Calculated properties

Task: estimate the DFT (r2SCAN) result for WPtRu (space group P4/nmm).
Answer: volume 14.9 Å³/atom

Task: estimate the rVV10 result for SiP (space group R-3m).
Answer: volume 21.0 Å³/atom
Measurements on SiP (Cmc21) find a volume of 20.64 Å³/atom (293 K, diffraction).

Task: estimate the DFT (r2SCAN) result for orthorhombic Au5Nb (space group No. 65) ([001] axis strained uniaxially by -0.8%).
Answer: volume 17.6 Å³/atom

Task: estimate the hybrid DFT (HSE06) result for tetragonal ordered ZnS0.5Se0.5 (space group No. 122) ((110)-plane biaxial strain: -0.5%).
Answer: volume 21.4 Å³/atom

Task: estimate the DFT (r2SCAN) result for Ba7SrSi16 (space group Pm).
Answer: volume 29.0 Å³/atom

Task: estimate the DFT (r2SCAN) result for orthorhombic GaPtRhZn (space group No. 47).
Answer: volume 13.9 Å³/atom

Q: What does DFT (r2SCAN) give for monoclinic PdPtV4 (space group No. 10)?
A: The volume is 13.8 Å³/atom.

Task: estimate the HISS result for rhombohedral As4Ga7Sb3 (space group No. 160) (at p = 4 GPa).
Answer: volume 23.7 Å³/atom